(010)-oriented YCoAl₂ surface (Cmcm), no spin by r2SCAN+rVV10 → surface energy σ 1.44 J/m2
(100)-oriented Cu₁₃Ge₂ surface (C2/m) by r²SCAN → WF 4.57 eV
Mg8ZnN6 (P-1) by r²SCAN → mean atomic volume 12.5 Å^3/atom
Ba₂YAlTe₅ (Cmc2₁) by r2SCAN+rVV10 → net magnetic moment μ 0.00 μB/atom
FeAl₆ (Cmcm), Bᵢ by r²SCAN → interstitial boron binding energy -1.23 eV, relaxation volume of one B interstitial 5.1 Å³, net cell magnetic moment change ΔM for one added B atom 0.00 μ_B
cubic PbTiO₃ by vdW-DF-cx → mean atomic volume 12.1 Å^3/atom [measured: PbTiO3 (P4mm): volume 12.66 Å³/atom (90 K, diffraction)]
(101̄0)-oriented Zr₈O₂N surface (P3̄m1) by r²SCAN → surface energy σ 1.59 J/m2
Hf₂Cu₂Ga₃ (I4/mmm) by r²SCAN → G-modulus 59 GPa, E-modulus 154 GPa
NaReO4 (I41/a) by r2SCAN+rVV10 → G-modulus 19 GPa, E-modulus 50 GPa
Cu₁₂PdO₄(PO₄)₃ (Cm) by r²SCAN → mean atomic volume 11.7 Å^3/atom
CdSiN₂ (Pna2₁) by r2SCAN (on a learned potential's structures, which DFT didn't relax again where its forces were small, with any size correction from that potential's own relaxations) → diffusion barrier of interstitial copper along the most favourable path 0.807 eV
CaAg6Al2 (P4/mmm) by r²SCAN → theoretical density 7.10 g/cm^3, energy above the lowest-energy combination of other phases 68 meV/atom, cohesive energy per atom 3.06 eV/atom, total DOS at the Fermi energy 0.34 per eV per atom